CuNCO in Cm | TASK | calculated lowest direct band-gap energy E_dir 3.300 eV
triclinic AlBrI2 in P-1, triclinic, at 4 GPa | PBE0 | calculated lowest direct band-gap energy E_dir 4.360 eV
monoclinic Ga6InP4Sb3 in Cm, monoclinic | r2SCANh | calculated lowest direct band-gap energy E_dir 0.837 eV | median photon energy hν for optical transitions 4.360 eV
2H-SnS2, +3.6% shear strain between [1-100] and [11-20] | HSE06+D3 | calculated lowest direct band-gap energy E_dir 2.787 eV | hole effective mass (harmonic mean over directions) 0.554 m0 | energy relative to the unstrained structure 4.639 meV/atom | shear stress 1.759 GPa [experiment: unstrained SnS2 (CdI2 type, P-3m1): smallest direct gap = 2.88 eV (single crystal, forbidden direct transitions, optical absorption)]
MgSnSSe, nanosheet | vdW-DF-cx | calculated lowest direct band-gap energy E_dir 1.774 eV
wurtzite CdSe, +6.75% shear strain between [11-20] and [0001] | PBE0-1/3 | calculated lowest direct band-gap energy E_dir 2.596 eV [experiment: unstrained CdSe (hexagonal, P63mc): band gap = 1.7 eV]
K2NiF4-type Ca2GeO4, +1.5% biaxial strain in the (001) plane, other dimensions held | LDA | calculated lowest direct band-gap energy E_dir 3.637 eV
monoclinic Au2Ba4SbP in P2/m, monoclinic, on the lattice of Ba4Au2AsP | PBE0-1/3 (remark: doubtful) | calculated lowest direct band-gap energy E_dir 1.525 eV
rhombohedral ZnCdTe2 in R3m, rhombohedral, -3% biaxial strain in the (0001) plane | PBEsol | calculated lowest direct band-gap energy E_dir 0.695 eV
triclinic C4H10Se in P1, triclinic, on the lattice of C4H10S | DD-r2SCANH | calculated lowest direct band-gap energy E_dir 6.162 eV
tetragonal PbSeS in P4/mbm, tetragonal | r²SCAN (remark: doubtful: the gap is so narrow that the bands may be crossed or inverted) | calculated lowest direct band-gap energy E_dir 0.689 eV
monoclinic SnCdGeO5 in C2/c, monoclinic | HSE06 | calculated lowest direct band-gap energy E_dir 3.440 eV
B-Ta2O5 in C2/c, monoclinic, -1% biaxial strain in the (100) plane | GW (G0W0@HSE06) | calculated lowest direct band-gap energy E_dir 5.286 eV [experiment: unstrained Ta2O5 (Amm2): band gap = 4.0 eV (powder, diffuse reflectance)]
trigonal TiSn4SSe9 in P3m1, trigonal | PBEsol (remark: doubtful: the gap is so narrow that the bands may be crossed or inverted) | calculated lowest direct band-gap energy E_dir 0.334 eV
rh-In2O3, +2.25% shear strain between [1-100] and [11-20] | r2SCAN+D4 | calculated lowest direct band-gap energy E_dir 1.823 eV [experiment: unstrained In2O3 (cubic, Ia-3): band gap = 2.8 eV]
In2AlP2As in Cm | evGW0@r2SCAN | calculated lowest direct band-gap energy E_dir 1.812 eV
trigonal B6NP4As in P3m1, trigonal, at 5 GPa | WC | calculated lowest direct band-gap energy E_dir 0.327 eV
β-MoSi2 in P6222, +3% uniaxial strain along [0001] | HSE06 | calculated lowest direct band-gap energy E_dir 1.175 eV | energy relative to the unstrained structure 13.47 meV/atom | uniaxial tensile stress (negative in compression) 10.67 GPa
monoclinic Sn6Pb2Se7S in Cm, monoclinic | HSE06 | calculated lowest direct band-gap energy E_dir 1.156 eV
hcp Ar in P6_3/mmc, hexagonal | HSE06+D3 | calculated lowest direct band-gap energy E_dir 10.18 eV [experiment: Ar (Fm-3m): band gap = 14.16 eV (limit of the j=3/2 exciton series)]
orthorhombic AlGa2PAs2 in Imm2, orthorhombic | GW (G0W0@HSE06) | calculated lowest direct band-gap energy E_dir 2.516 eV
Al2SSe2 in Cc, -1% uniaxial strain along [001] | PBEsol | calculated lowest direct band-gap energy E_dir 2.532 eV
27H-SiC, +0.5% biaxial strain in the (0001) plane | r²SCAN | calculated lowest direct band-gap energy E_dir 3.487 eV [experiment: unstrained SiC (cubic, F-43m): smallest direct gap = 6.0 eV (300 K)]
trigonal Zr3TiS4Se4 in P3m1, trigonal, +1% uniaxial strain along [1-100] | mBJ | calculated lowest direct band-gap energy E_dir 0.859 eV